Simulation summary

revTPSS predicts that LiRuGa2 (No. 225) has a V/N of 13.3 Å^3/atom. Experiment gives it a volume of 14.03 Å³/atom (diffraction).
MACE-MPA-0 (machine-learned potential) predicts that rock-salt YAs has a V/N of 24.9 Å^3/atom. When it is measured, the volume is 24.21 Å³/atom (diffraction).
PET-MAD-S 1.6 (machine-learned potential) gives 1T-LiTiS2 (No. 164) ((11-20) in-plane biaxial strain of +0.8%) a V/N of 16.0 Å^3/atom. When unstrained LiTiS2 (P-3m1) is measured, the volume is 16.03 Å³/atom (diffraction).
DFT-PBEsol predicts that rock-salt ZrC (Fm-3m) (at 3 GPa) has a V/N of 12.6 Å^3/atom. Measurements on ZrC (Fm-3m) at ambient pressure find a volume of 12.98 Å³/atom (298 K, diffraction).
rev-vdW-DF2 gives ceria (CeO2) (No. 225) (P = 2 GPa) a V/N of 13.4 Å^3/atom. As measured, CeO2 (Fm-3m) at ambient pressure has a volume of 13.18 Å³/atom (298 K, diffraction).
PET-OMat-S (machine-learned potential) predicts that rock-salt SrSe (No. 225) ((001) in-plane biaxial strain of -1.5%) has a V/N of 30.5 Å^3/atom. When unstrained SrSe (Fm-3m) is measured, the volume is 30.23 Å³/atom (diffraction).
PET-MAD-S 1.6 (machine-learned potential) gives Pt2Si (I4/mmm) (+1.5% biaxial strain in the (001) plane) a V/N of 15.6 Å^3/atom. As measured, unstrained Pt2Si (I4/mmm) has a volume of 15.49 Å³/atom (diffraction).
rSCAN predicts that NaFeAs (No. 129) has a V/N of 17.1 Å^3/atom.
rigid-ion Morse (force field) gives CaMg3O4 (No. 221) a V/N of 10.9 Å^3/atom.
PET-OMAD-S (machine-learned potential) predicts that 4H-Ge has a V/N of 22.8 Å^3/atom. In experiments on Ge (Fd-3m), the volume is 22.63 Å³/atom (298 K, diffraction).
PET-OMAD-S (machine-learned potential) predicts that Ag (P = 4.5 GPa) has a V/N of 16.0 Å^3/atom. Experimentally, Ag (Fm-3m) at ambient pressure has a volume of 17.06 Å³/atom (diffraction).
DFT-PBEsol predicts that LaSc3As4 (No. 221) has a V/N of 22.3 Å^3/atom.